DFT results

r²SCAN gives PtAuGa2 intermetallic (space group C2/m) an average volume per atom of 17.9 Å³/atom.
r²SCAN gives Rb4CuGe2O7 (space group P-1) an average volume per atom of 19.7 Å³/atom.
r²SCAN predicts that La6Co3Ge (lanthanum cobalt germanide) (space group P21/m) has an average volume per atom of 27.2 Å³/atom.
r²SCAN gives Ni2Cu3Zn4 intermetallic (space group C2/m) an average volume per atom of 11.9 Å³/atom.
r²SCAN predicts that MnP-type RhSi has an average volume per atom of 13.7 Å³/atom. Measurements on RhSi (P21/c) find a volume of 13.04 Å³/atom (diffraction).
r²SCAN predicts that MgPd5Al (space group P4/mmm) has an average volume per atom of 15.7 Å³/atom.
r²SCAN predicts that Ca2AuGe2Si (space group Fmmm) has an average volume per atom of 22.1 Å³/atom.
r²SCAN predicts that Y6MgRh2 intermetallic (space group Immm) has an average volume per atom of 26.5 Å³/atom.